Calculated properties

Al; r2SCAN; cell volume per atom: 15.9 Å³ per atom; vs experiment: volume = 16.60 Å³/atom (diffraction)
TaNbN2 in Imm2, (001)-plane biaxial strain: -1%; PBEsol; cell volume per atom: 10.5 Å³ per atom
V4IrNi3 in R-3m, under 3 GPa; MACE-MPA-0 (machine-learned potential); cell volume per atom: 12.7 Å³ per atom
Al5PSb4 in R3m; HSE06; cell volume per atom: 27.5 Å³ per atom
ZrSPo in Pnma, +2% strain applied along the [100] axis; PET-MAD-S 1.6+D3(BJ) (machine-learned potential); cell volume per atom: 28.4 Å³ per atom
Ti2NbMn3 in P4/mmm; r2SCAN; cell volume per atom: 13.4 Å³ per atom
TiSiGe in P2/c, -1.5% biaxial strain in the (010) plane; r2SCAN; cell volume per atom: 14.5 Å³ per atom
Ca5Se4Te in I4/m; PBEsol; cell volume per atom: 26.6 Å³ per atom
LiSbO3 in R-3c; mBEEF; cell volume per atom: 10.3 Å³ per atom; vs experiment: LiSbO3 (Pnna): volume = 10.78 Å³/atom (diffraction)
rhombohedral As2Te3, (0001)-plane biaxial strain: +2.25%; r²SCAN+D4; cell volume per atom: 28.7 Å³ per atom; vs experiment: unstrained As2Te3 (C2/m): volume = 28.45 Å³/atom (diffraction)
NaCaHfNbO6 in F-43m; SevenNet-l3i5+D3(BJ) (machine-learned potential); cell volume per atom: 13.2 Å³ per atom
Mg5Zr3 in I4/mmm; EAM (force field); cell volume per atom: 21.3 Å³ per atom
ZrTiCu in Cmmm; r2SCAN; cell volume per atom: 17.3 Å³ per atom
Fe5Co4Mn in P4/mmm; PBEsol; cell volume per atom: 10.9 Å³ per atom
Hf6ZrTiAs2 in P4/mmm; HSE06; cell volume per atom: 24.0 Å³ per atom
ScAuAg in I4mm; TM; cell volume per atom: 18.1 Å³ per atom